Within rVV10, Al2NP (R3m) is found to have a volume per atom of 15.5 Å³ per atom. ZrVC2 (C2/m) (+1.6% uniaxial strain along [100]) was studied in r2SCAN, where its volume per atom equals 11.1 Å³ per atom. Within LDA, cubic Laves phase ZrZn2 (at 2 GPa) is found to have a volume per atom of 15.2 Å³ per atom. Experimentally, ZrZn2 (Fd-3m) at ambient pressure has a volume of 16.86 Å³/atom (diffraction). Within r2SCAN, tetragonal strontium tungstate (-4.5% biaxial strain in the (001) plane) is found to have a volume per atom of 14.0 Å³ per atom. K2SnTe3 (Cmce) (-2.25% biaxial strain in the (010) plane) was studied in PBE, where its volume per atom equals 36.6 Å³ per atom. In the lab, unstrained K2SnTe3 (Cmce) shows a volume of 36.01 Å³/atom (170 K, diffraction). GeSn2C2 (Imm2) (at 0.5 GPa) was studied in LDA, where its volume per atom equals 16.8 Å³ per atom. Within PBEsol, LaZn5 (P6/mmm) is found to have a volume per atom of 17.4 Å³ per atom. Experimentally, it has a volume of 18.36 Å³/atom (296 K, diffraction). Within PET-OMAD-S+D3(BJ) (machine-learned potential), AlB3N4 (C2/m) (at 6 GPa) is found to have a volume per atom of 8.4 Å³ per atom. niobium pentoxide (Pbam) was studied in PBE, where its volume per atom equals 18.0 Å³ per atom. In the lab, Nb2O5 (C2/c) shows a volume of 11.91 Å³/atom (diffraction). Within PBEsol, CoPt3Cu2 (P3m1) is found to have a volume per atom of 13.3 Å³ per atom. Within LAK, tetragonal tungsten disilicide (I4/mmm) is found to have a volume per atom of 13.5 Å³ per atom. When it is measured, the volume is 13.48 Å³/atom (diffraction). Within AM05, ordered Hf0.5Zr0.5O2 (P-4m2) is found to have a volume per atom of 11.1 Å³ per atom. Within PBE, rubidium niobate (P4mm) is found to have a volume per atom of 16.9 Å³ per atom. In the lab, RbNbO3 (P-1) shows a volume of 17.27 Å³/atom (diffraction). InAlO3 (Pm-3m) (at 9 GPa) was studied in PBE+D3(BJ), where its volume per atom equals 9.6 Å³ per atom. ordered Ga0.5In0.5As0.5Sb0.5 (Pmm2) was studied in PBE, where its volume per atom equals 29.9 Å³ per atom. Within PBE, Mg2TiSiO6 (R3) is found to have a volume per atom of 9.7 Å³ per atom. Within bond-order (force field), zinc-blende gallium arsenide (+0.8% uniaxial strain along [110]) is found to have a volume per atom of 22.8 Å³ per atom. Experiment gives unstrained GaAs (F-43m) a volume of 22.59 Å³/atom (diffraction). molybdenum mononitride (P6_3/mmc) was studied in PBEsol, where its volume per atom equals 9.8 Å³ per atom. When MoN (P63mc) is measured, the volume is 10.01 Å³/atom (diffraction). Pb2GaSbO6 (P4/mmm) (+1% biaxial strain in the (100) plane) was studied in PBEsol, where its volume per atom equals 12.7 Å³ per atom. Within SevenNet-l3i5 (machine-learned potential), lanthanum scandate (P3m1) is found to have a volume per atom of 14.2 Å³ per atom. As measured, LaScO3 (Pnma) has a volume of 13.31 Å³/atom (diffraction). Within MACE-MPA-0 (machine-learned potential), BaSrHf2O6 (Cmmm) is found to have a volume per atom of 14.5 Å³ per atom. lanthanum niobate (P-4m2) was studied in r2SCAN+D3(BJ)-ATM, where its volume per atom equals 12.5 Å³ per atom. As measured, LaNbO4 (C2/c) has a volume of 13.85 Å³/atom (diffraction). MnFeCo6 (P4/mmm) (-1.6% uniaxial strain along [110]) was studied in LDA, where its volume per atom equals 9.7 Å³ per atom. Within PBE+D3(BJ), Na6PBi (R-3m) is found to have a volume per atom of 23.3 Å³ per atom.